Comparing methods with experiment: Poisson's ratio

hexagonal VSi2
- calculated, DFT (PBE): 0.169
- calculated, r2SCAN meta-GGA: 0.165
- calculated, MACE-MPA-0 (machine-learned potential): 0.229
- calculated, DFT (PBEsol): 0.172
- calculated, DFT-LDA: 0.168
- experiment: 0.158 (single crystal, Hill average of measured single-crystal elastic constants)
- experiment: 0.167

rock-salt CoO (Fm-3m)
- calculated, PET-OMat-S (machine-learned potential): 0.314
- experiment: 0.328 (rock salt, single crystal, 300 K, Hill average from single-crystal constants, resonance)
- experiment: 0.332 (cubic, polycrystal, 293 K)

rock-salt LiCl (Fm-3m)
- calculated, HSE06+D3: 0.211
- calculated, r2SCAN meta-GGA: 0.22
- calculated, PET-OMAD-S (machine-learned potential): 0.221
- calculated, HSE06 hybrid DFT: 0.231
- calculated, revPBE+D3: 0.201
- calculated, DFT (PBE): 0.236
- calculated, BLYP: 0.263
- calculated, DFT-LDA: 0.225
- experiment: 0.245 (298 K)
- experiment: 0.217 (rock salt, 300 K, Hill average of single-crystal constants, ultrasonic pulse)
- experiment: 0.248 (rock salt, 295 K, Hill average of measured single-crystal constants, ultrasonic pulse)
- experiment: 0.244 (single crystal, 300 K)

Cu2CoSnS4 (I-42m)
- calculated, r2SCAN meta-GGA: 0.32
- experiment: 0.31 (stannite, ceramic, 300 K, ultrasonic)

C40 NbSi2 (P6222)
- calculated, PET-MAD-S 1.6 (machine-learned potential): 0.153
- calculated, DFT (PBEsol): 0.185
- calculated, MACE-MPA-0 (machine-learned potential): 0.253
- calculated, DFT (PBE): 0.182
- calculated, PET-OMat-S (machine-learned potential): 0.21
- calculated, r2SCAN meta-GGA: 0.176
- experiment: 0.18 (single crystal, isotropic average of resonant ultrasound elastic constants)
- experiment: 0.183 (single crystal, resonant ultrasound spectroscopy)

half-Heusler HfNiSn
- calculated, r2SCAN+D3: 0.241
- calculated, SevenNet-0 (machine-learned potential): 0.383
- calculated, DFT (PBEsol): 0.249
- calculated, DFT (PBE): 0.247
- calculated, DFT-LDA: 0.254
- calculated, r2SCAN meta-GGA: 0.242
- calculated, PBE0: 0.238
- calculated, HSE06 hybrid DFT: 0.239
- experiment: 0.223 (half-Heusler, polycrystal, hot-pressed)

La2Zr2O7 (Fd-3m)
- calculated, LAK: 0.274
- calculated, DFT (PBEsol): 0.279
- calculated, r2SCANh: 0.275
- calculated, r2SCAN+rVV10: 0.278
- calculated, revPBE+D3: 0.275
- calculated, DFT-LDA: 0.282
- calculated, r2SCAN meta-GGA: 0.276
- calculated, PBE0: 0.273
- experiment: 0.28
- experiment: 0.268 (pyrochlore, 298 K, ultrasonic pulse-echo)

corundum-type Ti2O3
- calculated, PBE0: 0.33
- calculated, DFT (PBE): 0.32
- calculated, rVV10: 0.325
- calculated, rev-vdW-DF2: 0.325
- calculated, optB86b-vdW: 0.326
- calculated, DFT-LDA: 0.336
- calculated, r2SCAN meta-GGA: 0.316
- calculated, SCAN: 0.321
- experiment: 0.303 (α-Al2O3 type, 300 K, Hill average of single-crystal constants, ultrasonic pulse)
- experiment: 0.302 (α-Al2O3 type, 296 K, Hill average of single-crystal constants, ultrasonic pulse)